Within GGA-PBEsol, β′-CdAg (remark: doubtful) is found to have a cell volume per atom of 18.2 A^3/atom. When it is measured, the volume is 18.46 Å³/atom (diffraction).
Within LDA, tetragonal Ge₅S₄Se (space group #139) is found to have a cell volume per atom of 19.1 A^3/atom.
Within MEAM (force field), 10H-silicon carbide (space group #156) (under biaxial strain of +3.6% in the (0001) plane) is found to have a cell volume per atom of 11.0 A^3/atom. When unstrained SiC (P3m1) is measured, the volume is 10.34 Å³/atom (diffraction).
tetragonal ZrSnO₄ (zirconium tin oxide) (space group #119) was studied in GGA-PBEsol (remark: doubtful), where its cell volume per atom equals 14.1 A^3/atom.
monoclinic thallium carbonate (space group #12) (under biaxial strain of +4.5% in the (010) plane) was studied in r²SCAN, where its cell volume per atom equals 18.3 A^3/atom.
antifluorite magnesium germanide was studied in GGA-PBEsol, where its cell volume per atom equals 21.4 A^3/atom.
CdCl2-type nickel chloride (under biaxial strain of -2% in the (0001) plane) was studied in r2SCAN+rVV10, where its cell volume per atom equals 19.0 A^3/atom. When unstrained NiCl2 (R-3m) is measured, the volume is 20.31 Å³/atom (diffraction).
Within PET-OMat-S (machine-learned potential), monoclinic Ni₃In₂Sb₂ (nickel indium antimonide) (space group #12) is found to have a cell volume per atom of 18.4 A^3/atom.
Within revPBE, hexagonal Ti₃W₃SiGe₂ (space group #189) is found to have a cell volume per atom of 15.8 A^3/atom.
monoclinic GeSb₂S₂Te₂ (space group #8) (at 1.5 gigapascals) was studied in GGA-PBEsol, where its cell volume per atom equals 26.5 A^3/atom.
Within PBE+U, orthorhombic NaMnTlO₃ (sodium manganese thallium oxide) (space group #70) is found to have a cell volume per atom of 12.9 A^3/atom.
tetragonal SnGe (tin germanide) (space group #119) (at 6 gigapascals) was studied in GFN1-xTB (tight binding), where its cell volume per atom equals 18.9 A^3/atom.
In4Al2N3Sb3 (space group Cm) was studied in r²SCAN, where its cell volume per atom equals 22.6 A^3/atom.
Within GGA-PBEsol, Ni3Sn2 (space group Pnma) (+1% biaxial strain in the (001) plane) is found to have a cell volume per atom of 14.8 A^3/atom.
cubic Rb₃Bi was studied in r²SCAN, where its cell volume per atom equals 45.6 A^3/atom.
SnSe (space group Cmcm) was studied in rVV10, where its cell volume per atom equals 28.2 A^3/atom. In the lab, SnSe (Fm-3m) shows a volume of 27.27 Å³/atom (diffraction).